First-principles data

| Compound | Space group | Case | lab value | Functional | Result |
|---|---|---|---|---|---|
| AlB4N5 | #82 | - | - | DFT-r2SCAN | hole eff. mass (directional harmonic avg.) 0.579 m_0 |
| TiNi5Sb | #123 | - | - | DFT (LDA) | DOS near E_F (about ±0.2 eV) 0.620 states/eV per atom |
| zinc orthogermanate | #74 | at the lattice parameters of Zn2ZrO4 | unstrained Zn2GeO4 (R-3): band gap = 4.4 eV (powder, diffuse reflectance) | DFT-HSE06 | calculated bandgap 2.61 eV |
| Mo2Co | #140 | - | - | DFT-PBEsol | cell volume per atom 13.6 A^3/atom |
| TiPtNiZn | #119 | - | - | DFT-PBEsol | calculated bandgap 0.00 eV |
| TiV2Cu | #216 | - | - | DFT-PBEsol | bulk modulus B_0 170 GPa |
| TaV2Ge6 | #21 | - | - | DFT-r2SCAN | ρ(300 K) 74.1 μΩ·cm |
| MgZn3W4O16 | #3 | - | - | DFT-PBEsol | arithmetic mean of the Voigt and Reuss shear moduli 57.30 GPa; E_Hill 152.9 GPa; Poisson's ratio (Voigt–Reuss–Hill average) 0.334; longitudinal wave velocity of the polycrystalline aggregate 5.470 km/s; isotropic aggregate V_S 2.731 km/s |